DFT results

compound  space group  theory  atomic volume [Å3/atom]  observed
Y3Zn  Pnma  r2SCAN meta-GGA  28.7  -
MgAl2C2  #186  r2SCAN meta-GGA  12.2  MgAl2C2 (P-3m1): volume 11.49 Å³/atom (298 K, diffraction)
Cs2Cu3InTe4  #15  r2SCAN+rVV10  29.9  -
Lu6Pt14Cu7Be  #2  r2SCAN meta-GGA  15.6  -
Zr3C2Po  #194  r2SCAN meta-GGA  17.0  -
HgAu7TcSb7F48  #2  r2SCAN+rVV10  14.8  -
BaVO3Cl  #62  r2SCAN+rVV10  16.7  -
Li2MgSiTe4  #121  r2SCAN+rVV10  29.9  -
Mg5Bi2Te2  #115  r2SCAN+rVV10  31.9  -
NiIr2Zn2Ge2  P4/mmm  r2SCAN meta-GGA  14.2  -
TlInCl2  #225  r2SCAN+rVV10  27.1  -
VTe2  C2/m  r2SCAN+rVV10  25.9  volume 24.47 Å³/atom (diffraction)
TiTa3C4  #221  r2SCAN meta-GGA  10.9  -
BaScThZrN4  #10  r2SCAN meta-GGA  15.2  -
K3WO5  #166  r2SCAN meta-GGA  20.5  -
Ni9Cu3Ge4P2  #189  r2SCAN meta-GGA  11.6  -
Hf2ZrTiWC5  #186  r2SCAN meta-GGA  11.6  -
CoSc10AlTa2Nb10O48  P1  r2SCAN meta-GGA  11.4  -
TiNb2B6  #191  r2SCAN meta-GGA  9.0  -
Ba4Be3SiO6N2  #5  r2SCAN+rVV10  13.5  -
Co5Ta2Si2O14  #2  r2SCAN+U+rVV10  11.8  -
LiCuZnTe2  #8  r2SCAN meta-GGA  23.0  -
RuO2 (ruthenium dioxide)  #141  r2SCAN meta-GGA  12.0  RuO2 (P42/mnm): volume 10.45 Å³/atom (diffraction)
NaSr2CrO4(SO4)(OH)  #152  DFT (PBEsol)  13.2  -
BaBi2S4  #15  r2SCAN meta-GGA  34.5  -
AgMg2GaSe4  #31  HSE06 hybrid DFT  25.8  -
half-Heusler LiGaSn  -  r2SCAN meta-GGA  21.1  -
WAs2 (tungsten diarsenide)  #12  r2SCAN meta-GGA  17.0  -
Ag23InBAs7S32  P1  r2SCANh  22.2  -
ZrAu3  #59  r2SCAN meta-GGA  18.3  -
LiCu2SbS4  I-4  HSE06+D3  19.1  -
Ir2SnSb4Te  Pnnm  r2SCAN meta-GGA  25.6  -